Simulation summary

Ti₃AlC₂ MAX phase by r2SCAN+D4 => volume 12.6 Å³/atom
La10 O1 Se14 (space group No. 142) by BEEF-vdW => volume 27.6 Å³/atom; vs measured: volume 26.70 Å³/atom (293 K, diffraction)
hercynite (FeAl₂O₄) by r2SCANh => volume 9.6 Å³/atom; vs measured: volume 9.69 Å³/atom (diffraction)
pyrite-type SiP2 (space group Pa-3) by HSE06+D3 => volume 14.8 Å³/atom; vs measured: volume 15.28 Å³/atom (diffraction)
Cs1 Sb1 Se2 (space group No. 14) by PBE => volume 38.2 Å³/atom; vs measured: volume 35.65 Å³/atom (diffraction)
alpha-NbO₂ (space group No. 88) by r2SCAN0 => volume 11.5 Å³/atom; vs measured: volume 11.72 Å³/atom (diffraction)
CeRhIn5 (space group P4/mmm) by HSE06 => volume 23.7 Å³/atom
tetragonal zircon BiVO4 (space group I41/amd) by PBEsol => volume 14.2 Å³/atom; vs measured: volume 14.63 Å³/atom (diffraction)